yttrium sesquiselenide in C2/m, no. 12 | DFT-r2SCAN | energy of formation: -2.21 eV/atom
Mn$_{2}$Ni$_{3}$Co in P3m1, no. 156 | PBEsol+DMFT | largest lasting moment of a d shell in the paramagnet: 2.857 μB | largest instantaneous moment of a d shell: 3.224 μB
Cu$_{3}$Hg$_{2}$S$_{3}$Te$_{2}$ in R3m, no. 160 | DFT (LDA) | density of states within about 0.2 eV of the Fermi level: 0.617 states/eV per atom
MoTiC in Cm, no. 8 | DFT-PBEsol | bulk modulus: 255 GPa
C54 titanium digermanide, (001) plane strained biaxially by -0.5% | DFT (LDA) | lowest optical phonon at the zone centre (negative if imaginary): 95.37 cm⁻¹
LiSr2AgO4 in P4/mmm, +3% uniaxial strain along [001] | HSEsol | lowest optical phonon at the zone centre (negative if imaginary): 90.39 cm⁻¹
CuY$_{3}$O$_{6}$ in P$\bar{1}$, no. 2 | DFT-PBEsol | mean electron mass: 2.17 m_e
silver copper gallium arsenide (Ag₄CuGaAs) in P4/mmm, same cell size and shape as Pd₄CuGaAs | DFT-r2SCAN | density of states within about 0.2 eV of the Fermi level: 0.286 states/eV per atom
AIS in P3m1, no. 156 | DFT-r2SCAN | computed smallest direct gap: 1.454 eV; vs measured: AgInS2 (chalcopyrite, I-42d): band gap 1.9 eV
HgNaSbSe$_{4}$ in I$\bar{4}$, no. 82 | DFT-HSE06 | volume: 33.8 Å³/atom
CoFe$_{3}$Nb$_{2}$ in R$\bar{3}$m, no. 166 | MACE-MPA-0 (machine-learned potential) | elastic constant C44: 43.89 GPa | Poisson's ratio (Hill average): 0.364 | longitudinal speed of sound in a polycrystal: 5.243 km/s | transverse speed of sound in a polycrystal: 2.426 km/s | elastic Debye temperature: 344.4 K
SnSrS$_{3}$ in C2/m, no. 12 | AM05 | mean electron mass: 0.75 m_e
MgB2SeS3 in Cm, +1.5% biaxial strain in the (100) plane | DFT-HSE06 (remark: without LO-TO splitting) | top optical phonon: 791 cm-1
GaAlO$_{2}$ in Imm2, no. 44 | DFT-PBEsol | highest zone-centre vibration of the computed cell: 719.3 cm⁻¹
La$_{4}$Se$_{3}$OAt$_{4}$ in Cm, no. 8 | r2SCAN+D3(BJ) | computed smallest direct gap: 2.446 eV
Sb2Ga2AlN5 in R3m | DFT-PBEsol | energy of formation: -0.10 eV/atom
NiIrZrZn in F$\bar{4}$3m, no. 216 | DFT-r2SCAN | density: 11.30 g/cm³ | mean distance to the nearest neighbour: 2.689 Å | lattice constant a: 6.210 Å | mean distance from the Zn site to its 8 nearest neighbours: 2.689 Å
SnPb$_{4}$S$_{4}$Se in R$\bar{3}$m, no. 166 | DFT-PBEsol | volume: 25.8 Å³/atom
Hf$_{2}$PbCaO$_{6}$ in Imm2, no. 44 | r2SCAN+rVV10 | volume: 13.3 Å³/atom
antiperovskite Ca3SnO in Pm-3m | rev-vdW-DF2 | volume: 22.5 Å³/atom; vs measured: volume 22.59 Å³/atom (diffraction)
In$_{4}$AsPSb$_{2}$ in I$\bar{4}$, no. 82 | DFT-PBEsol | bulk modulus: 51 GPa
magnesium tungsten oxide in I4$_{1}$/a, no. 88 | DFT (LDA) | highest zone-centre vibration of the computed cell: 893.6 cm⁻¹
GaZnScHf in I$\bar{4}$m2, no. 119, lattice fixed to that of HfTiZnGa | MS-B86bl | density of states within about 0.2 eV of the Fermi level: 0.695 states/eV per atom | mean Fermi velocity: 3.662 10⁵ m/s
Ag$_{2}$BaP$_{2}$ in I4/mmm, no. 139, lattice fixed to that of BaCu$_{2}$P$_{2}$ | DFT-r2SCAN | density of states within about 0.2 eV of the Fermi level: 0.463 states/eV per atom
magnesium boron nitride in P4/mmm, no. 123, -1.2% [110] uniaxial strain | DFT-r2SCAN | lattice constant a: 3.068 Å | lattice constant c: 7.857 Å | density: 2.824 g/cm³ | mean distance to the nearest neighbour: 1.746 Å | shortest distance from N to its first shell of neighbours: 1.340 Å | longest distance from N to its first shell of neighbours: 2.189 Å; vs measured: Mg3BN3 (hexagonal, Mg3BN3(I), low-pressure phase, P63/mmc): density 2.39 g/cm³
PtMo$_{2}$W in P4$_{2}$/mmc, no. 131 | SCAN+rVV10 | density of states within about 0.2 eV of the Fermi level: 0.933 states/eV per atom
BiLaRb$_{2}$Te$_{2}$S$_{2}$ in P2/m, no. 10 | DFT-HSE06 | computed band gap: 2.52 eV
HgMg$_{3}$Te$_{4}$ in P$\bar{4}$3m, no. 215, -1.5% [001] uniaxial strain | MGGAC | computed band gap: 2.27 eV
tantalum trialuminide in Pm$\bar{3}$m, no. 221 | SevenNet-l3i5 (machine-learned potential) | energy of formation: -0.25 eV/atom; vs measured: TaAl3 (I4/mmm): formation enthalpy -95.3 kJ/mol (298 K, Knudsen effusion mass spectrometry)
Pd$_{2}$CoSc$_{3}$ in P4/mmm, no. 123 | DFT-r2SCAN (remark: without LO-TO splitting) | top optical phonon: 269 cm-1
ZnHgS$_{2}$ in Pna2$_{1}$, no. 33 | DFT (LDA) | computed band gap: 0.59 eV
Hf$_{6}$CNO in P312, no. 149, -1.5% [1$\bar{1}$00] uniaxial strain | DFT-r2SCAN | lowest optical phonon at the zone centre (negative if imaginary): 93.59 cm⁻¹